| Crystal | Space group | System | Functional | Remark | Magnetic moment [Bohr magnetons per atom] | experimental value |
|---|---|---|---|---|---|---|
| V2Cu5Pd | C222 | - | r2SCAN | not the ground state | 0.6 | - |
| BaKO6V2 | Fm-3m | in the KBaTa2O6 lattice | r2SCAN | - | 0.1 | - |
| L12 Ni3Co | Pm-3m | - | rVV10 | - | 0.9 | Ni3Co (alloy, Fm-3m): saturation moment per atom 0.9625 μB (magnetic induction) |
| CsGdO2 | P63/mmc | - | r2SCAN+SOC | - | 1.7 | - |
| AlGaMn | P42/mmc | - | HSE12s | - | 1.2 | - |
| MnO4Pt | I41md | - | HSE06 | - | 0.0 | - |
| BGd2 | R-3m | - | optB86b-vdW+U+SOC | - | 5.2 | - |
| Cl2HgMn | C2/m | ε_biax = +2.4% in the (010) plane | LDA | - | 0.0 | - |